Simulation summary

cesium hexafluorozirconate (No. 164)
functional: r2SCAN+SOC
atomic volume: 19.6 A^3/atom
measured: volume = 19.81 Å³/atom (diffraction)

As$_2$BaCu (No. 63), biaxial ε$_∥$ = -1.5%, (001) plane
functional: r2SCAN meta-GGA
calculated VBM–CBM gap: 0.00 eV